MgMnTe2 (P-4m2); revPBE (remark: not the ground state); atomic volume 34.5 Å3/atom
ordered InAs0.5Sb0.5 (P3m1), +2% (0001) biaxial strain; DFT (PBE); atomic volume 34.0 Å3/atom
CDP (P21/m), uniaxially strained by -1.5% along [001]; HSE06 hybrid DFT; calculated minimum direct band gap 7.227 eV
matlockite-type bismuth oxide bromide; optB88-vdW; effective mass of electrons 0.36 m_0
wurtzite cuprous chloride, -3% (0001) biaxial strain; DFT (PBEsol); a 3.608 Å; lattice parameter c 6.414 Å; volumetric mass density 4.548 g cm⁻³; mean nearest-neighbour (NN) spacing 2.232 Å; min. Cl–1NN distance 2.232 Å; maximum distance from Cl to its first-shell neighbors 2.300 Å [measured: unstrained CuCl (wurtzite, P63mc): a = 3.91, c = 6.42 Å (high-temperature phase); unstrained CuCl (γ, zincblende, F-43m): density = 4.14 g/cm³]
Ca2LiGe (F-43m); r2SCAN meta-GGA; density of states within about 0.2 eV of the Fermi energy 0.609 states/eV per atom
W3MoO12 (I4mm), at 2 GPa; r2SCAN meta-GGA; change in cell volume -1.300 %
SrMg2PAs (P4mm); PET-OMAD-S (machine-learned potential); atomic volume 26.6 Å3/atom
ScRh6C2Te2 (Pm); DFT (PBEsol); atomic volume 15.1 Å3/atom
SiPCl (Ima2); HSE06 hybrid DFT; calculated energy band gap 2.15 eV
Sn3S4Se2 (P-3m1); DFT (PBE) (remark: doubtful); hole effective mass mh* harmonically averaged over directions 0.602 m_0
Cr4S3OBr4, isolated sheet; HSE03; magnetic moment 1.00 μB/atom
cubic diamond (carbon), -1% (001) biaxial strain; DFT-LDA; atomic volume 5.5 Å3/atom [measured: unstrained C (Fd-3m): volume = 5.67 Å³/atom (diffraction)]
KNaTa2O6 (P4/mmm); SevenNet-l3i5 (machine-learned potential); C44 73.41 GPa
CsCl-type MgAg; DFT (PBEsol); atomic volume 17.7 Å3/atom [measured: volume = 18.16 Å³/atom (diffraction)]
Mg2Zn2OF6 (Pmmn); PBE+D3(BJ); hole effective mass mh* harmonically averaged over directions 2.748 m_0